Simulation summary

Within r2SCAN+rVV10, Pb6SnSe2Te5 [I4mm] is found to have an energy of formation of -0.49 eV/atom.
Ba2SeH2 [P-3m1] was studied in TPSS (remark: doubtful: it includes the strain energy of another functional's geometry), where its energy of formation equals -1.20 eV/atom.
Zr2V3Pt [P63/mmc] was studied in MACE-MPA-0 (machine-learned potential), where its energy of formation equals -0.37 eV/atom.
Mg2HgZnTe4 [P3m1] was studied in DFT-r2SCAN, where its energy of formation equals -0.69 eV/atom.
In2Al5GaSe4S4 [Cm] was studied in DFT (LDA) (remark: doubtful: it includes the strain energy of another functional's geometry), where its energy of formation equals -0.73 eV/atom.
Within DFT-PBEsol, Ba3Al2Ge2 [Immm] is found to have an energy of formation of -0.49 eV/atom.
Within DFT-HSE06, a two-dimensional structure of MnSnS4 [P2/m] (thickness 1 layer) (remark: doubtful: it includes the strain energy of another functional's geometry) is found to have an energy of formation of -0.45 eV/atom.
Pt10PbGeP2 [I4/mmm] was studied in PET-OMat-S (machine-learned potential), where its energy of formation equals -0.27 eV/atom.
Fe6IrPtAl8 [I4/mmm] was studied in MACE-MPA-0 (machine-learned potential), where its energy of formation equals -0.50 eV/atom.
Within optB88-vdW, SbAt3 [R-3] is found to have an energy of formation of -0.46 eV/atom.
Within BEEF-vdW, Cd4ZnS4Te [I-4m2] (remark: doubtful: it includes the strain energy of another functional's geometry) is found to have an energy of formation of -0.63 eV/atom.
CaIr2Sn2 [P4/nmm] was studied in r2SCAN+rVV10 (remark: doubtful: it includes the strain energy of another functional's geometry), where its energy of formation equals -0.53 eV/atom.
PtNiAl2 [Fm-3m] was studied in DFT-HSE06 (remark: doubtful: it includes the strain energy of another functional's geometry), where its energy of formation equals -0.94 eV/atom.
Within PET-MAD-S 1.6 (machine-learned potential), Cs2PtF6 [P-3m1] is found to have an energy of formation of -2.42 eV/atom.
Within DFT-HSE06, Mn3FeCo10 [Pm] (remark: doubtful: it includes the strain energy of another functional's geometry) is found to have an energy of formation of 0.22 eV/atom.
Hf3TiMo2C4N2 [C2] was studied in TM, where its energy of formation equals -0.97 eV/atom.
Sc2PtPd [Fm-3m] was studied in DFT-HSE06 (remark: doubtful: it includes the strain energy of another functional's geometry), where its energy of formation equals -1.25 eV/atom.
Ti3Mo2Si3C8 [P3m1] was studied in rev-vdW-DF2 (remark: doubtful: it includes the strain energy of another functional's geometry), where its energy of formation equals 0.05 eV/atom.
Pt2Ni3 [I4/mmm] was studied in DFT-PBEsol, where its energy of formation equals 0.00 eV/atom.
Al5P4Sb [Cm] was studied in PET-OMat-S (machine-learned potential), where its energy of formation equals -0.50 eV/atom.
SrSi2-type BaSi2 was studied in DFT-HSE06, where its energy of formation equals -0.39 eV/atom. Experiment gives BaSi2 (Pnma) a formation enthalpy of -140 kJ/mol, or -0.484 eV/atom (powder, Knudsen effusion vapour pressures).
Within optB88-vdW, Mo2C [Pnnm] (remark: doubtful: it includes the strain energy of another functional's geometry) is found to have an energy of formation of -0.16 eV/atom. In the lab, Mo2C (phase not stated) shows a formation enthalpy of -11 kcal/mol (298 K, combustion calorimetry).
Within OFR2, forsterite (Mg2SiO4) [Pnma] (remark: doubtful: it includes the strain energy of another functional's geometry) is found to have an energy of formation of -2.86 eV/atom. In experiments on Mg2SiO4 (Pnma), the formation enthalpy is -2174 kJ/mol (298 K).
Within PET-OMat-S (machine-learned potential), TaNbNi2Al4 [Cm] is found to have an energy of formation of -0.25 eV/atom.